{"formula": "RuCdSn4", "sg": "I4/mcm", "xc": "HSE06", "calculated band gap [eV]": 0.00}
{"formula": "LiHoS2", "sg": "R-3m", "xc": "r2SCAN+rVV10", "formation enthalpy [eV atom⁻¹]": -2.15}
{"formula": "YAlSi", "sg": "P-62m", "xc": "r²SCAN", "calculated band gap [eV]": 0.00}
{"formula": "Sc4N2S3", "sg": "C2/m", "xc": "r2SCAN+rVV10", "calculated density [g/cc]": 3.25, "energy above the convex hull of competing phases [meV atom⁻¹]": 51, "cohesion energy [eV atom⁻¹]": 6.14}
{"formula": "OsB2", "sg": "P63/mmc", "xc": "r²SCAN", "net magnetization [μB per atom]": 0.00}
{"formula": "GdPt2Ge2", "sg": "P4/nmm", "xc": "r²SCAN", "formation enthalpy [eV atom⁻¹]": -0.93}
{"formula": "CsKMnGa4O9", "sg": "Cmcm", "xc": "r2SCAN+U", "volume per atom [Å^3/atom]": 13.0}
{"formula": "Rb3Mn4CuP4", "sg": "Amm2", "xc": "r²SCAN", "formation enthalpy [eV atom⁻¹]": -0.45}
{"formula": "CsAuUTe3", "sg": "Cmcm", "xc": "r2SCAN+rVV10", "remark": "the magnetic order is undecided", "largest atom-resolved magnetic moment [μB]": 2.23, "μ_0M [T]": 0.00, "min(E_non-FM) − E_FM [meV per magnetic atom]": -1}
{"formula": "Na3LaO3", "sg": "P-31m", "xc": "r²SCAN", "formation enthalpy [eV atom⁻¹]": -2.10}
{"formula": "KCoFeS2", "sg": "I-4m2", "case": "no spin", "xc": "r²SCAN", "calculated density [g/cc]": 4.31, "cohesion energy [eV atom⁻¹]": 3.82, "D(E_F) [per eV per atom]": 0.68}
{"formula": "ordered Mg0.5Cd0.5I2", "sg": "Cm", "case": "gap: HSE06, wavelength: 589, thickness: 500", "xc": "r2SCAN+rVV10 with independent particles and HSE06's gap, at 589 nm", "refractive index n at 589 nm (below the direct band gap)": 2.05, "birefringence Δn at 589 nm for a photon energy below the direct gap": 0.049}
{"formula": "ScHfAl", "sg": "P63/mmc", "xc": "PBE", "net magnetization [μB per atom]": 0.00}
{"formula": "BaCr2F12", "sg": "R-3", "xc": "r2SCAN+U", "formation enthalpy [eV atom⁻¹]": -2.73}
{"formula": "CsCu(OH)3", "sg": "Cmcm", "xc": "r2SCAN+rVV10", "net magnetization [μB per atom]": 0.00}
{"formula": "KMn2Cd2As3", "sg": "R3m", "xc": "r2SCAN+rVV10", "volume per atom [Å^3/atom]": 24.1}
{"formula": "CaCo4O5", "sg": "Pbcn", "xc": "a learned potential, harmonic, on a structure that the potential relaxed and DFT didn't", "frequency of the softest zone-centre optic mode with a machine-learning interatomic potential (negative when imaginary) [cm-1]": 43, "ω_max(Γ) (MLIP, no LO-TO splitting) [cm-1]": 581, "lowest phonon frequency at cell-doubling wavevectors from a machine-learning potential (negative if imaginary) [cm-1]": 23, "wavenumber of the largest imaginary mode from a machine-learned force field (written as negative, 0 if absent) [cm-1]": 0, "MLIP maximum phonon frequency [cm-1]": 584, "MLIP-predicted mean phonon wavenumber [cm-1]": 317}
{"formula": "Ca3MgRh6B2", "sg": "R-3m", "xc": "r²SCAN", "net magnetization [μB per atom]": 0.00}
{"formula": "CsMnF4", "sg": "P4/n", "xc": "r2SCAN+U", "formation enthalpy [eV atom⁻¹]": -2.98}
{"formula": "CePdF6", "sg": "Fm-3m", "xc": "r²SCAN", "calculated density [g/cc]": 3.74, "energy above the convex hull of competing phases [meV atom⁻¹]": 51, "cohesion energy [eV atom⁻¹]": 4.63}
{"formula": "Co2CrSi", "sg": "Fm-3m", "xc": "PBE", "volume per atom [Å^3/atom]": 11.2}
{"formula": "half-Heusler MnCoSb", "sg": "F-43m", "xc": "r²SCAN", "volume per atom [Å^3/atom]": 16.6}
{"formula": "Ba2LaAg5S6", "sg": "C2/m", "xc": "HSE06", "calculated band gap [eV]": 2.21}
{"formula": "SrB2O3F2", "sg": "P21", "xc": "HSE06", "net magnetization [μB per atom]": 0.00}
{"formula": "MnNbI5", "sg": "Ama2", "xc": "r2SCAN+U", "formation enthalpy [eV atom⁻¹]": -0.69}
{"formula": "CuCr2Se2SCl", "sg": "P4_1", "xc": "r²SCAN", "hole effective mass in the lightest direction [m_e]": 1.57, "hole effective mass in the heaviest direction [m_e]": 9.56, "hole DOS mass [m_e]": 2.84, "energy separation between the highest and second-highest valence bands at the VBM k-point [eV]": 0.15, "minimum energy spacing between the highest and second-highest valence bands near the band edge [eV]": 0.05, "magnitude of the exchange splitting of the valence band edge [eV]": 0.23}
{"formula": "A15 V3Ga", "sg": "Pm-3n", "xc": "PBE", "bulk modulus B_0 [GPa]": 170}
{"formula": "nickel subsulfide", "sg": "Im-3m", "case": "no spin", "xc": "r²SCAN", "volume per atom [Å^3/atom]": 13.1, "measured": "Ni3S2 (R32): volume = 13.60 Å³/atom (diffraction)"}
{"formula": "Zr3Sn", "sg": "Pm-3m", "xc": "PBEsol, harmonic", "lowest Γ-point optical phonon frequency (PBEsol, negative if imaginary) [cm-1]": 149, "ω_max(Γ) (PBEsol, no NAC) [cm-1]": 187, "minimum phonon wavenumber over wave vectors that double the unit cell (DFT-PBEsol, negative when imaginary) [cm-1]": 58, "largest imaginary phonon frequency from PBEsol (shown as negative, 0 if none) [cm-1]": -11, "maximum lattice vibrational frequency at the PBEsol level [cm-1]": 206}
{"formula": "Bi3AlTeCl4", "sg": "R-3m", "xc": "r2SCAN+rVV10", "calculated density [g/cc]": 5.11, "energy above the convex hull of competing phases [meV atom⁻¹]": 16, "cohesion energy [eV atom⁻¹]": 3.17}
{"formula": "KZn4P3", "sg": "R-3m", "xc": "PBE", "volume per atom [Å^3/atom]": 20.5, "measured": "volume = 20.19 Å³/atom (200 K, diffraction)"}
{"formula": "Bi3O3SF", "sg": "I4mm", "xc": "r2SCAN+rVV10", "net magnetization [μB per atom]": 0.00}